Computed values

When HgK2SiTe4 [I-42m] is calculated with r2SCAN+rVV10, the net spin moment is 0.00 Bohr magnetons per atom.
When YSi2 (P6/mmm) is measured, the volume is 17.71 Å³/atom (diffraction). We ran r2SCAN on AlB2-type YSi2 and found that its volume is 19.1 Å³ per atom.
When Ba2ScCl7 [P21] is calculated with r2SCAN+rVV10, the shear elastic modulus is 10 GPa and the E is 28 GPa.
When a (310) slab of Pb2Rb2O3 [I213] is calculated with r2SCAN, the E_surf is 0.40 J m⁻².
When NiY4Ge8 [Pmm2] is calculated with r2SCAN, the net spin moment is 0.00 Bohr magnetons per atom.
When CsSe4 [Pbcm] is calculated with r2SCAN+rVV10, the incompressibility is 16 GPa.
We ran r2SCAN+rVV10 on TaS3 [C2/m] and found that its formation enthalpy is -0.96 eV per atom.
We ran r2SCAN on NbAcO4 [I41/a] and found that its volume is 15.3 Å³ per atom.
When BiInLi2 [Fm-3m] is calculated with r2SCAN+rVV10, the volume is 21.7 Å³ per atom.
When Ta2BaK2O7 [I4/mmm] is calculated with r2SCAN, the calculated electronic band gap is 2.58 eV.
When Mn2FeB2 [Cmmm] is calculated with r2SCAN, the net spin moment is 1.34 Bohr magnetons per atom.
When a (111) slab of PON9 [P21/c] is calculated with r2SCAN+rVV10, the E_surf is 0.15 J m⁻².
When the (211) surface of Ti2CrRh [Fm-3m] is calculated with r2SCAN, the WF is 3.81 eV.
We ran r2SCAN on Ga5Ho3O12 [Ia-3d] and found that its incompressibility is 181 GPa.
We ran derived from the RPA on the volume (on r2SCAN's orbitals) on In2Ag2SeS3 [C2] and found that its mass density ρ within the random phase approximation (RPA) is 5.12 g/cc.
We ran r2SCAN+rVV10 on BiCoZr [F-43m] and found that its volume is 19.5 Å³ per atom.
Measurements on NaNiO2 (C2/m) find a Curie-Weiss temperature of 36 K (from the magnetic susceptibility, on a powder). When O'3-NaNiO2 [C2/m] (transition: Néel) is calculated with HSE06 fit to orders, the Curie-Weiss temperature from HSE06 energy mapping is 0.0 K.
When Zn3NaCsO4 [Cm] is calculated with r2SCAN, the shear elastic modulus is 41 GPa and the E is 106 GPa.
When Ga3CuP2Se2 [P-4m2] is calculated with AMSET (on r2SCAN's bands), the electron mobility in the cell is 1101.9 cm²/(V s) and the μh in the photovoltaic cell is 99.8 cm²/(V s).
We ran r2SCAN on PtLa2Ge3 [P-3m1] and found that its shear elastic modulus is 56 GPa and its E is 139 GPa.
When Ni3Zr2 [Fdd2] is calculated with r2SCAN, the incompressibility is 157 GPa.
We ran r2SCAN on GaCo6Y12 [Im-3] and found that its formation enthalpy is -0.13 eV per atom.
We ran r2SCAN on Al3NaSi3O11 [P21/c] and found that its net spin moment is 0.00 Bohr magnetons per atom.
When a (001) slab of Cd3LiRbS4 [Cm] is calculated with r2SCAN, the E_surf is 0.31 J m⁻².
When Ru2CaAs2 [I4/mmm] is calculated with r2SCAN+rVV10, the mass density is 7.29 g/cc, the energy relative to the most stable decomposition products is -73 meV/atom, the cohesive energy is 5.08 eV per atom and the density of states at the Fermi level is 0.27 per eV per atom.
When Bi3VO7 [P-1] is calculated with r2SCAN, the shear elastic modulus is 27 GPa and the E is 64 GPa.
When the (110) surface of MnNi3Ga [C2/c] is calculated with r2SCAN, the WF is 4.53 eV.
We ran r2SCANh on In3VO6 [R-3] and found that its calculated electronic band gap is 1.19 eV.
We ran r2SCAN+rVV10 on a (102) slab of chalcopyrite InAuTe2 and found that its E_surf is 0.36 J m⁻².
When ScRuGe [P-62m] is calculated with r2SCAN+rVV10, the calculated electronic band gap is 0.00 eV.
As measured, CaSrSi (Pnma) has a volume of 30.63 Å³/atom (diffraction). We ran r2SCAN on CaSrSi [Pnma] and found that its volume is 30.3 Å³ per atom.
When ZrHf3O8 [I-42m] is calculated with r2SCAN+rVV10, the calculated electronic band gap is 5.02 eV.